DFT results

Task: estimate the DFT (PBEsol) result for the (010) surface of Si2CGe (Cm) (6.8 Å film).
Answer: ionization potential 5.02 eV

Task: estimate the DFT (PBE) result for Ti_Y in La1 O3 Y1 (P3m1) (doped with 25% titanium and biaxially strained by -1.2% in the (0001) plane).
Answer: net spin moment of the cell 0.999 μB and largest spin moment on one atom 0.372 μB

Task: estimate the r2SCAN+D3(BJ) result for Cl_O in Cs1 O6 Os2 (I41/amd) (1/24 substitution).
Answer: density of states within about 0.4 eV of the Fermi level 0.509 states/eV per atom

Task: estimate the DFT (PBE) result for the eta2-AlCu(100) surface (11.0 Å thick).
Answer: surface energy 1.48 J/m2

Task: estimate the DFT (PBEsol) result for V_C^{0} (site 1 of 2) in 4H-SiC (P63mc) (silicon-rich, 32 atoms/cell).
Answer: formation energy 3.49 eV

Q: What does DFT (PBE) give for the Al4 Li5(11-20) surface (P-3m1) (8.9 Å thick)?
A: The mean distance to the nearest neighbour is 2.705 Å, the distance between the film's outermost nuclei is 7.423 Å and the shortest distance between two atoms is 2.638 Å.

Task: estimate the r2SCAN meta-GGA result for Bi substituting for Ge in Ge3Hf3N8 (P-6) (1 in 6) (remark: doubtful).
Answer: net spin moment of the cell 0.333 μB and largest spin moment on one atom 0.077 μB

Experimentally, La1 O3 Sc1 (Pnma) has a volume of 13.31 Å³/atom (diffraction).
Task: estimate the DFT (PBE) result for La1 O3 Sc1 (R-3c).
Answer: volume 13.6 Å³/atom

Q: What does DFT (PBEsol) give for the Ga1 In1 O3(11-20) surface (R3c) (7.9 Å thick)?
A: The electron affinity is 5.54 eV.

Task: estimate the MACE-MPA-0 (machine-learned potential) result for As1 Ga1 Ta1 (C2).
Answer: volume 16.0 Å³/atom

Q: What does DFT (PBEsol) give for the (311) surface of Na2Te (Fm-3m) (8.7 Å film)?
A: The mean distance to the nearest neighbour is 2.934 Å, the distance between the film's outermost nuclei is 7.292 Å and the shortest distance between two atoms is 2.834 Å.

Task: estimate the DFT (PBEsol) result for P_Te (3-fold site) in ordered Sb2Se1.5Te1.5 (P-1) (1/9 substitution).
Answer: lattice constant a 4.098 Å, lattice constant b 7.117 Å, lattice constant c 9.937 Å, mean distance from the doped site to its 3 nearest neighbours 2.648 Å and change in volume per atom -2.343 %

Task: estimate the HSE06@PBE result for the As2 Ga3 P1(10-10) surface (P63mc) (3.4 Å thick).
Answer: calculated smallest direct gap 2.632 eV

Task: estimate the r2SCAN meta-GGA result for the (10-10) surface of ThNiIn (P-62m) (12.5 Å film).
Answer: work function 3.07 eV

Task: estimate the DFT (PBEsol) result for the As1 In5 N1 P3(010) surface (Imm2) (6.1 Å thick).
Answer: electron affinity 4.69 eV

Q: What does DFT (PBE) give for the O4 Ta1 Y1(100) surface (P21) (5.1 Å thick)?
A: The ionization potential is 6.88 eV.

Task: estimate the DFT-LDA result for ordered AlP0.75As0.25 (Cm).
Answer: calculated band gap 1.31 eV

Q: What does optB88-vdW give for the ordered Hf0.5Zr0.5Ge(100) surface (Pmmn) (7.9 Å thick) (remark: doubtful: it includes the strain energy of another functional's geometry)?
A: The surface energy is 1.68 J/m2.

Q: What does r2SCAN meta-GGA give for the Al1 Ca1 La1 O4(100) surface (I4mm) (9.3 Å thick)?
A: The surface energy is 1.46 J/m2.

Task: estimate the DFT-LDA result for a thin (110)-oriented layer of N2 Sc1 Y1 (roughly 10 Å in thickness, a {100} face of the cubic parent, outermost yttrium substituted with aluminum).
Answer: ionization potential 4.97 eV

Q: What does PBE+D3(BJ) give for La3YO4I4 (I4mm)?
A: The volume is 25.2 Å³/atom.

Task: estimate the HSE06@PBE result for the Ge1 Si3 Sn2(100) surface (Imm2) (H-capped slab of thickness 8.2 Å).
Answer: calculated smallest direct gap 1.510 eV

Q: What does r2SCAN+rVV10 give for As_Te (site 2 of 2) in Te (C2) (biaxial ε_∥ = +1.5% on (11-20), doping level 1/24) (remark: doubtful: it includes the strain energy of another functional's geometry)?
A: The substitution energy is 0.59 eV.

Task: estimate the TPSS result for In2GeSiO7 (Cm) (remark: doubtful: it includes the strain energy of another functional's geometry).
Answer: formation energy -2.00 eV/atom